Calculated properties

Within r2SCAN, monoclinic La₂O₆PtZn (C2/m) is found to have a cell volume per atom of 12.6 Å^3/atom.
Within SevenNet-0 (machine-learned potential), tetragonal AsLa₄S₇ (P4̄m2) is found to have a cell volume per atom of 22.9 Å^3/atom.
Within SevenNet-0 (machine-learned potential), cubic CoCu₄In (F4̄3m) (biaxially strained by +0.8% in the (001) plane) is found to have a cell volume per atom of 13.5 Å^3/atom.
monoclinic AlGa₂Te₄ (C2) was studied in PBEsol (remark: doubtful: the cells may differ in a second way, such as a distortion that only some of them made, so their differences needn't come from the stated change), where its cell volume per atom equals 30.3 Å^3/atom.
cubic CoH₆Rb₃ (Fm3̄m) (biaxially strained by +1.2% in the (111) plane) was studied in SevenNet-l3i5 (machine-learned potential), where its cell volume per atom equals 16.6 Å^3/atom.
C6N4 (P21/c) was studied in r2SCAN+D3(BJ), where its cell volume per atom equals 15.1 Å^3/atom.
rhombohedral AlMoW₆ (R3̄m) was studied in MS1, where its cell volume per atom equals 15.5 Å^3/atom.
Within optPBE-vdW, monoclinic As₄Se₅ (P2₁/m) is found to have a cell volume per atom of 29.5 Å^3/atom.
Within r2SCAN, Ca3Cu2O5 (Immm) is found to have a cell volume per atom of 12.2 Å^3/atom.
trigonal Ir₃Si₂ (P3̄m1) (biaxially strained by +2% in the (0001) plane) was studied in PBEsol, where its cell volume per atom equals 14.2 Å^3/atom.
Within r2SCAN, Hf3RuRh2 (P4/mmm) (at 4 GPa) is found to have a cell volume per atom of 16.7 Å^3/atom.
rhombohedral C₄Cl₃CoGeO₄ (R3) (at 2 GPa) was studied in r2SCAN+rVV10, where its cell volume per atom equals 16.6 Å^3/atom.
Within PET-MAD-S 1.6+D3(BJ) (machine-learned potential), trigonal Cl₅Fr₄IK₂ (P3̄m1) (at 2 GPa) (remark: doubtful: it relaxed to a cell whose proportions differ from the given one's by over 8%) is found to have a cell volume per atom of 36.8 Å^3/atom.
Within PBEsol, rhombohedral Cl₆LaNa₃ (R3) is found to have a cell volume per atom of 27.1 Å^3/atom.
Within PBEsol, monoclinic CdHgTe₄Zn₂ (Pm) is found to have a cell volume per atom of 31.0 Å^3/atom.
Within r2SCAN, NaB6C (Amm2) (+2% biaxial strain in the (001) plane) is found to have a cell volume per atom of 8.3 Å^3/atom.
Within PBEsol, hexagonal Co₂MoRh₃ (P6̄m2) is found to have a cell volume per atom of 13.0 Å^3/atom.
GaAl4SbAs4 (Imm2) was studied in r2SCAN, where its cell volume per atom equals 24.0 Å^3/atom.
monoclinic PtS₆Sn₂ (C2/m) (biaxially strained by -1% in the (001) plane) was studied in HSE06+D3, where its cell volume per atom equals 21.7 Å^3/atom.
V3S5Se (P3m1) was studied in r2SCAN+D3(BJ), where its cell volume per atom equals 17.7 Å^3/atom.
beta-CoGa (biaxially strained by +0.75% in the (111) plane) was studied in PET-OMat-S (machine-learned potential), where its cell volume per atom equals 12.1 Å^3/atom. When unstrained CoGa (Pm-3m) is measured, the volume is 11.98 Å³/atom (diffraction).
monoclinic Ag₂AuPdSn₆ (P2) ([100] axis strained uniaxially by -0.8%) was studied in PBEsol, where its cell volume per atom equals 22.7 Å^3/atom.
Within LDA, tetragonal H₄MgNa₂ (I4/mmm) is found to have a cell volume per atom of 11.7 Å^3/atom.
trigonal Al₂MgO₆Sn (P3̄m1) (at 6 GPa) was studied in r2SCAN+D3(BJ), where its cell volume per atom equals 10.4 Å^3/atom.